Q: What does PBE0 give for ordered Sn0.25Ge0.25Si0.5O2 in P3m1, trigonal?
A: The theoretical energy band gap is 5.3 eV.

Q: What does LDA give for Sc2InN3 in P-3m1, trigonal (uniaxial strain ε = +1% along [0001])?
A: The volume is 11 Å3/atom.

Task: estimate the PBEsol result for Mg2HfSiO6 in Cc.
Answer: average of the 4 shortest interatomic distances from the Hf site 1.992 angstrom

Task: estimate the PBEsol result for SnPbS2 in P4/nmm, tetragonal.
Answer: crystallographic density Dx 6.569 g/cm³, average distance from each atom to its closest neighbor 2.864 angstrom, lattice parameter a 4.110 angstrom, c lattice constant 11.67 angstrom and average of the 6 shortest interatomic distances from the S site 2.910 angstrom
As measured, SnPbS2 (teallite, Pnma) has a density of 6.36 g/cm³ (measured on mineral).

Q: What does PBEsol give for TiHfCN in P4/mmm?
A: The volume is 11 Å3/atom.

Task: estimate the PET-MAD-S 1.6 (machine-learned potential) result for GaScO3 in P63/mmc, hexagonal.
Answer: volume 12 Å3/atom

Q: What does PBE0@PBE give for tetragonal BaO2 (under +3.6% shear between [001] and [100])?
A: The theoretical lowest direct bandgap is 4.742 eV.

Q: What does PBEsol give for a two-dimensional (2D) nanosheet of GaSBr (isotropic in-plane strain of -0.5%)?
A: The average electron effective mass is 0.63 m_0.

Q: What does PBE0@PBE give for SnS2 in Fd-3m, cubic (under uniaxial strain of +1.6% in the [111] direction, other dimensions fixed)?
A: The theoretical energy band gap is 2.7 eV.
Measurements on unstrained SnS2 (hexagonal, P-3m1) find a band gap of 2.22 eV (300 K).

Task: estimate the PBEsol result for GeSi5C5Sn in R3, rhombohedral (-2% equibiaxial strain in (0001)) (remark: doubtful).
Answer: average electron effective mass 0.38 m_0

Q: What does PET-OMat-S (machine-learned potential) give for β-FeB in Pnma, orthorhombic (-2.25% equibiaxial strain in (001))?
A: The volume is 8 Å3/atom.
Experimentally, unstrained FeB (Pnma) has a volume of 8.23 Å³/atom (300 K, diffraction).

Task: estimate the LDA result for Fe7Ir in P-6m2, hexagonal (4 GPa).
Answer: average DOS within approximately ±0.2 eV of the Fermi level 1.178 states/eV per atom

Q: What does r2SCAN give for PbPt2O3 in Cmmm?
A: The crystallographic density Dx is 11.57 g/cm³, the average distance from each atom to its closest neighbor is 2.139 angstrom, the lattice parameter a is 4.005 angstrom, the b-axis lattice constant is 12.81 angstrom, the c lattice constant is 3.612 angstrom and the average of the 4 shortest interatomic distances from the Pt site is 2.029 angstrom.

Task: estimate the CHGNet 0.3.0 (machine-learned potential) result for ordered AlIn0.5Ga0.5O3 in P-3m1, trigonal (uniaxial strain ε = +2.25% along [0001]).
Answer: strain energy 3.937 meV per atom and uniaxial tensile stress (negative in compression) 4.984 GPa

Task: estimate the PBEsol result for Sr2BiTaO6 in Pmm2, orthorhombic (2 GPa).
Answer: d_max from O to its first coordination shell 2.358 angstrom and relative change in volume ΔV/V0 -3.134 %

Q: What does r2SCAN give for a sheet of InGaS2 (+0.5% biaxial strain in its plane)?
A: The wavenumber of the lowest-lying optical phonon at the Brillouin zone centre (negative if imaginary) is 56.48 cm^-1.

Task: estimate the RPBE result for LaAs in Fm-3m, cubic (using the LaP cell parameters) (remark: without LO-TO splitting).
Answer: maximum zone-center phonon frequency (no LO-TO splitting) 135 cm^-1

Task: estimate the PBE result for La3TiAl2O9 in P4/mmm, tetragonal (uniaxial strain ε = -1% along [110]).
Answer: mean transverse normal strain 0.273 %

Task: estimate the HSE06 result for InScNP in P3m1, trigonal (+0.75% equibiaxial strain in (0001)).
Answer: theoretical energy band gap 1.6 eV

Q: What does r2SCAN give for CuAlC2O6 in R-3, rhombohedral?
A: The E_form is -1.7 eV/atom.

Task: estimate the LDA result for TaMoN2 in P-6m2, hexagonal (2 GPa).
Answer: average DOS within approximately ±0.2 eV of the Fermi level 0.398 states/eV per atom

Task: estimate the PET-OMAD-S+D3(BJ) (machine-learned potential) result for ordered W0.5Mo0.5Se2 in P-6m2, hexagonal ((0001) plane strained biaxially by +2.4%, remaining dimensions unchanged) (remark: without LO-TO splitting).
Answer: maximum zone-center phonon frequency (no LO-TO splitting) 346 cm^-1

Task: estimate the PET-MAD-S 1.6 (machine-learned potential) result for Lu2YSc3O9 in P3m1 (-3% biaxial strain in the (0001) plane).
Answer: volume 12 Å3/atom

Q: What does SevenNet-0 (machine-learned potential) give for Ru7Ag3 in P-6m2, hexagonal?
A: The volume is 15 Å3/atom.